Within optB88-vdW, Cd6SSe5 [R3] is found to have a ΔE_f of -0.64 eV/atom.
Within r2SCAN, Hf2TaNbC4 [C2/m] ([010], [100] shear strain component = +3.38%) is found to have a density of states within about 0.4 eV of the Fermi energy of 0.277 states/eV per atom, a strain-induced change in total energy of 9.322 meV per atom and a shear stress of 7.542 GPa.
Within PBEsol, KO3Cl [R3m] is found to have an electron effective mass m* of 1.40 mₑ.
post-perovskite magnesium metagermanate [Cmcm] was studied in PBEsol (remark: doubtful), where its energy difference ΔE with respect to the C2/c phase equals 105.9 meV per atom.
Within rev-vdW-DF2, SnMoSe4 [P2/m] is found to have a density of states within about 0.2 eV of the Fermi energy of 0.550 states/eV per atom.
2H-stannic sulfide [P-3m1] was studied in GW (G0W0 from PBE), where its computed lowest direct bandgap equals 2.555 eV. In the lab, it shows a smallest direct gap of 2.88 eV (optical measurement).
Within MACE-MPA-0 (machine-learned potential), ScGaAl2N4 [Pm] is found to have a V/N of 11.8 Å^3/atom.
ScLuF6 [P2/m] (on the lattice of YLuF6) was studied in PBE0, where its computed bandgap equals 8.34 eV.
Hf2Si [R-3m] (on the lattice of Ti2Si) was studied in rev-vdW-DF2, where its second-order elastic constant C33 equals 239.6 GPa and its second-order elastic constant C44 equals 137.4 GPa.
GaAl2SbAs2 [I-4m2] was studied in LDA, where its ΔE_f equals -0.28 eV/atom.
Within PET-MAD-S 1.6 (machine-learned potential), AuScSe2 [I41/amd] (remark: without LO-TO splitting) is found to have a highest-frequency Γ mode without LO–TO splitting of 212 cm-1.
HfZrN2 [P4/mmm] (on the lattice of HfTiN2) was studied in WC, where its density of states within about 0.2 eV of the Fermi energy equals 0.269 states/eV per atom and its mean carrier speed at the Fermi energy equals 11.30 10⁵ m/s.
anatase hafnium(IV) oxide ((001)-plane biaxial strain: +1%, cell clamped out of plane) was studied in vdW-DF (remark: doubtful), where its hole effective mass (harmonic mean over directions) equals 1.905 mₑ.
Within WC, La8S [P-62m] is found to have a computed bandgap of 0.00 eV.
pyrite-type platinum diphosphide [Pa-3] (biaxial ε_∥ = +3%, (001) plane) was studied in PBEsol, where its V/N equals 16.2 Å^3/atom. When unstrained PtP2 (Pa-3) is measured, the volume is 15.40 Å³/atom (diffraction).
Within PBEsol, TaWRu3Co3 [P4mm] is found to have a V/N of 12.8 Å^3/atom.
Within LDA, CrPdOSe [Pm] (under uniaxial strain of +0.8% in the [001] direction) is found to have an a of 5.113 Å, a b lattice parameter of 3.028 Å, a c lattice constant of 7.190 Å, a mass density of 7.785 g/cm^3, an average distance from each atom to its closest neighbor of 2.066 Å and a min. Pd–1NN distance of 2.047 Å.
Within PET-OMat-S (machine-learned potential), HfTaNbN3 [Imm2] is found to have a ΔE_f of -1.26 eV/atom.
BAlNSb [Pmc21] was studied in PBEsol (remark: without LO-TO splitting), where its highest-frequency Γ mode without LO–TO splitting equals 993 cm-1.
Within LDA, MnO [I-4m2] (+0.75% biaxial strain in the (001) plane) is found to have a V/N of 11.3 Å^3/atom. Measurements on unstrained MnO (Fm-3m) find a volume of 10.97 Å³/atom (diffraction).
Within SevenNet-0 (machine-learned potential), Si3CO8 [C2] (remark: without LO-TO splitting) is found to have a highest-frequency Γ mode without LO–TO splitting of 1146 cm-1.
Within EAM (force field), B2 nickel monoaluminide [Pm-3m] (under uniaxial strain of -1% in the [111] direction) is found to have a lowest ω_opt(Γ) (< 0 if imaginary) of 271.6 cm-1.
MoRh [R-3m] (biaxial ε_∥ = +2%, (0001) plane) was studied in PBEsol, where its lowest ω_opt(Γ) (< 0 if imaginary) equals 106.3 cm-1.
Within r2SCAN, Cs2RbV2F9 [P63/mmc] is found to have a highest spin moment of any atom of 1.840 μB.